Calculated properties

Within r2SCAN, orthorhombic KAlHf2O6 [#38] is found to have a formation energy of -3.14 eV atom⁻¹.

Within PBEsol, trigonal Cu2GaInO4 [#164] is found to have a density of 6.338 g/cm3, a mean NN distance of 1.899 Å, an a of 3.137 Å, a c of 11.54 Å and an average distance from the In site to its 6 nearest neighbors of 2.146 Å.

Within r2SCAN, orthorhombic Li2MgCl4 [#65] is found to have an atomic volume of 19.2 Å3/atom.

tetragonal PdLi8 [#139] was studied in PET-OMat-S (machine-learned potential), where its atomic volume equals 17.4 Å3/atom.

Within r2SCAN, Ge4Si5C3 [P3m1] (-0.8% biaxial strain in the (0001) plane) is found to have a calculated bandgap of 0.00 eV.

Within PBEsol, rhombohedral BaPdCuGa [#160] is found to have a B_0 of 57 GPa.

Within r2SCAN, TiNi3Ge2 [P63/mmc] (-1.6% uniaxial strain along [0001]) is found to have an atomic volume of 12.5 Å3/atom.

Within PBEsol+SOC, tetragonal NiCu6Al [#123] is found to have a DOS within ~0.2 eV of E_F of 0.418 states/eV per atom.

Within CHGNet 0.3.0 (machine-learned potential), VPd5Te [P4/mmm] (+1.5% uniaxial strain along [001]) is found to have an atomic volume of 17.2 Å3/atom.

tetragonal FeCo2Ni [#123] was studied in PET-OMat-S (machine-learned potential), where its atomic volume equals 11.0 Å3/atom.

Within LDA, In5Te6 [C2/m] is found to have a formation energy of -0.32 eV atom⁻¹.

Within MACE-MPA-0 (machine-learned potential), monoclinic Co3Ru2Cu2 [#12] is found to have a B_0 of 189 GPa.

rutile MgF2 [#136] (-3% biaxial (001) strain at constant perpendicular cell length) was studied in CHGNet 0.3.0 (machine-learned potential), where its strain energy equals 12.85 meV atom⁻¹ and its average of the two in-plane principal stresses (tension taken as positive) equals -6.678 GPa.

CsIrS2 [R3m] was studied in HSE06, where its m_e* equals 0.45 m_0.

Within PET-MAD-S 1.6 (machine-learned potential), zinc-blende BP is found to have a formation energy of -0.50 eV atom⁻¹. In experiments on BP (F-43m), the formation enthalpy is -115 kJ/mol (give or take 0.024, from β-rhombohedral boron and white phosphorus, at 298 K, by fluorine combustion calorimetry).

Within HSEsol, monoclinic CuAgGeS3 [#8] is found to have a calculated minimum direct energy gap of 0.581 eV.

triclinic BeCu2PbTe4 [#1] was studied in PBEsol, where its density equals 6.528 g/cm3, its mean NN distance equals 2.528 Å, its a equals 7.358 Å, its unit-cell edge length b equals 7.378 Å and its c equals 8.508 Å.

Within r2SCAN, orthorhombic ZrTa4Mo [#38] (+3% (010) biaxial strain) is found to have an a of 4.887 Å, a unit-cell edge length b of 3.164 Å, a c of 14.48 Å, a density of 13.52 g/cm3, a mean NN distance of 2.798 Å and a minimum distance from Ta to its nearest neighbors of 2.768 Å.

HfTaAl [P63/mmc] was studied in HSE06, where its C44 equals 73.16 GPa, its Poisson's ratio (Hill) equals 0.258, its polycrystalline longitudinal sound velocity equals 4.797 km s⁻¹, its transverse sound velocity v_t of the polycrystalline aggregate equals 2.739 km s⁻¹ and its θ_D from the mean sound velocity equals 344.2 K.

Within r2SCAN, monoclinic Hf2MoWO10 [#6] (-0.5% (001) biaxial strain) is found to have a first-shell O bond distance (max.) of 2.176 Å and a lattice strain Δd/d_0 of the (001) planes of 0.336 %.

orthorhombic CrAs2 [#58] (↑↑↓↓) was studied in LDA, where its calculated bandgap equals 0.00 eV.

Within HSE12s, orthorhombic MgLa3N [#47] is found to have a calculated bandgap of 0.00 eV.

Nb2NiAl3 [P63/mmc] was studied in rSCAN, where its DOS within ~0.4 eV of E_F equals 0.463 states/eV per atom.

Within revTPSS, tetragonal LuGa2Al2 [#139] is found to have a DOS within ~0.2 eV of E_F of 0.379 states/eV per atom.

Within r2SCAN, monoclinic In4CuO7 [#12] (under 8 GPa pressure) is found to have a density of 7.696 g/cm3, a mean NN distance of 2.029 Å, a minimum distance from In to its nearest neighbors of 2.084 Å, a first-shell In bond distance (max.) of 2.551 Å and a ΔV/V of -16.06 %.

Within r2SCAN, tetragonal Ba2MgS2Br2 [#139] (+2.4% (001) biaxial strain) is found to have a strain energy of 8.448 meV atom⁻¹ and an average of the two in-plane principal stresses (tension taken as positive) of 1.897 GPa.

tetragonal GdVO4 [#141] was studied in PBEsol, where its largest local spin magnetic moment μ_spin equals 6.784 μB.

Within HSE06, monoclinic CuBSSe [#9] (+1.6% biaxial (100) strain at constant perpendicular cell length) is found to have a calculated bandgap of 2.45 eV.

Within PBE+U, monoclinic LiTl2CoF6 [#15] is found to have an atomic volume of 15.1 Å3/atom.

Pt [Fm-3m] was studied in GFN1-xTB (tight binding), where its atomic volume equals 17.3 Å3/atom. As measured, it has a volume of 15.09 Å³/atom (diffraction).

Within vdW-DF3-opt1, monoclinic Sn2ZnO3 [#11] is found to have a calculated minimum direct energy gap of 0.871 eV.

trigonal PbSbAsO6 [#149] was studied in r2SCAN, where its density equals 6.718 g/cm3, its mean NN distance equals 1.947 Å, its a equals 5.114 Å, its c equals 5.456 Å and its average distance from the Pb site to its 6 nearest neighbors equals 2.562 Å.